Simulation summary

| Compound | Space group | System | Theory | Atomic volume [A^3/atom] | experiment |
|---|---|---|---|---|---|
| MoFeIrPb | R3m, rhombohedral | - | PET-OMat-S (machine-learned potential) | 16.5 | - |
| Ba3Mg2Cu2As4 | P-3m1, trigonal | +2% uniaxial strain along [11-20] | PBEsol | 25.4 | - |
| La3Au3Sb2AsH3 | R3, rhombohedral | - | PET-MAD-S 1.6 (machine-learned potential) | 20.2 | - |
| TiV2NbO8 | C222, orthorhombic | - | r2SCAN | 11.7 | - |
| C2H12N12O4 | C2/c, monoclinic | at 4 GPa | PET-MAD-S 1.6+D3(BJ) (machine-learned potential) | 8.0 | C2H12N12O4 (C2/c) at ambient pressure: volume = 9.21 Å³/atom (173 K, diffraction) |
| Mn2PdNiSb2 | R3m | -1% biaxial strain in the (0001) plane | PBEsol | 17.6 | - |
| ordered Sr0.5Ca0.5SO4 | R-3, rhombohedral | +0.8% uniaxial strain along [0001] | HSE06 | 13.1 | - |
| HfZr3Ti3Mg | P3m1, trigonal | - | PET-MAD-S 1.6 (machine-learned potential) | 20.9 | - |
| CoPd3Pt3 | R3m, rhombohedral | - | SevenNet-0 (machine-learned potential) | 15.0 | - |
| CaAuGa6 | P4/mmm, tetragonal | at 5 GPa | PBEsol | 18.3 | - |
| Ag5Cu3 | P4/mmm, tetragonal | - | PBEsol | 14.7 | - |
| CuAgGa4As2Te4 | C222, orthorhombic | at 8 GPa | HSE06 | 24.1 | - |
| ordered Cd0.75Zn0.25S0.25Te0.75 | R3m, rhombohedral | - | Stillinger-Weber (force field) | 30.1 | - |
| CuRh2O4 | Fd-3m | - | PBEsol | 10.9 | CuRh2O4 (I41/amd): volume = 10.76 Å³/atom (295 K, diffraction) |
| MgAg2SnSe4 | I-4 | - | HSE06 | 27.6 | - |
| C18H8N4Te2 | C2/m, monoclinic | -1% biaxial strain in the (001) plane | r2SCAN+D3(BJ) | 10.7 | - |